DFT results

- AgS2 (Pa-3): HSE06 theoretical VBM–CBM gap 0.00 eV
- Ca2Au9Bi (R-3m, No. 166): HSE06 theoretical VBM–CBM gap 0.00 eV
- ScMg2Zr (P4/mmm, No. 123): r2SCAN theoretical VBM–CBM gap 0.00 eV
- MgHSe (C2/m, No. 12): HSE06 theoretical VBM–CBM gap 4.15 eV
- Tl3Sn2TaS6 (C2/m, No. 12): HSE06 theoretical VBM–CBM gap 0.87 eV
- BaWO3(SeO3) (P21/c): HSE06 theoretical VBM–CBM gap 5.01 eV
- C11H9N5S (P-1, No. 2): HSE06 theoretical VBM–CBM gap 2.54 eV
- Ba2Co3N2 (Cmce, No. 64): HSE06 theoretical VBM–CBM gap 0.11 eV
- CaSn2N2 (R-3m, No. 166): HSE06 theoretical VBM–CBM gap 1.86 eV
- CuAlBrCl3 (P1, No. 1): HSE06 theoretical VBM–CBM gap 4.52 eV; vs measured: CuAlBrCl3 (alloy, P-42c): optical gap 4.39 eV (diffuse reflectance onset)
- NaAcTe2 (R-3m, No. 166): HSE06 theoretical VBM–CBM gap 2.24 eV
- Sr2Pt5Ag5 (Pmmm, No. 47): r2SCAN theoretical VBM–CBM gap 0.00 eV